DFT results

MnS₂ in P4₂/mnm, no. 136
functional: PBEsol
magnetic moment: 0.00 μB/atom

Ag₃Fe in Pm3̄m, no. 221
functional: TM
remark: not the ground state
magnetic moment: 0.75 μB/atom

FeGaO4 in I41md, +0.8% biaxial strain in the (001) plane
functional: HSE06
magnetic moment: 0.00 μB/atom

CsReCl6 in R-3m, at 3 GPa
functional: TPSS
magnetic moment: 0.25 μB/atom

VMo2TaSe8 in P3m1, +1.5% uniaxial strain along [11-20]
functional: HSE06
magnetic moment: 0.13 μB/atom

Ni₄MnCo in Pm, no. 6
functional: PBEsol
magnetic moment: 1.12 μB/atom

IrBaK₂O₄ in I4̄m2, no. 119
functional: optPBE-vdW
magnetic moment: 0.00 μB/atom

Pt₆FeCr in P4/mmm, no. 123
functional: vdW-DF-cx
magnetic moment: 0.91 μB/atom

NiCoFe₅Mn in Immm, no. 71, +3% biaxial strain in the (001) plane
functional: PBEsol
magnetic moment: 2.06 μB/atom

Al₃Cu₈CoTi₄ in P4/mmm, no. 123, at 8 GPa
functional: HLE17
magnetic moment: 0.43 μB/atom

V3S2Se4 in P3m1, on the lattice of Mo3S2Se4
functional: rev-vdW-DF2
magnetic moment: 0.28 μB/atom

VMgN₂ in R3̄m, no. 166, spins alternating (0001) planes
functional: HSE06
magnetic moment: 0.00 μB/atom

Np2Rh2Sn in P4/mbm
functional: optPBE-vdW
magnetic moment: 1.36 μB/atom

AlFeMn₂Ta₂ in Cmcm, no. 63
functional: MS0
magnetic moment: 0.53 μB/atom

Ni₂VTe₆ in C2/m, no. 12, at 6 GPa
functional: rVV10
magnetic moment: 0.17 μB/atom

Pt₂Rh₃Fe₂ in C2/m, no. 12
functional: PBEsol
remark: not the ground state
magnetic moment: 0.98 μB/atom

ZnPd₂Co in P4mm, no. 99, +0.75% biaxial strain in the (001) plane
functional: MVS
magnetic moment: 0.49 μB/atom

FeNi₃ in Pmmn, no. 59, -1% biaxial strain in the (001) plane
functional: HSE06
magnetic moment: 1.37 μB/atom
experimental value: unstrained FeNi3 (Pm-3m): saturation moment per atom 1.183 μB (magnetic induction)

A15 Fe
functional: PBEsol
magnetic moment: 2.04 μB/atom
experimental value: Fe (bcc, Im-3m): saturation moment per atom 2.2 μB

VAg₃Sc₃Te₈ in R3̄m, no. 166, at 1.5 GPa
functional: HSE06
magnetic moment: 0.12 μB/atom

VHf₃O₈ in R3̄m, no. 166
functional: HSE06
magnetic moment: 0.08 μB/atom

Pt₂Ni₃Co₅ in Amm2, no. 38, +4.5% shear strain between [010] and [001]
functional: r2SCAN
magnetic moment: 1.27 μB/atom

ReMoS₃Se in P3m1, no. 156, at 2 GPa
functional: rev-vdW-DF2
magnetic moment: 0.06 μB/atom

Heusler Fe₂MnSi, +1.5% biaxial strain in the (001) plane
functional: LDA+SOC
magnetic moment: 0.75 μB/atom
experimental value: unstrained Fe2MnSi (Fm-3m): saturation moment per atom 0.625 μB (isothermal magnetization at 100 K)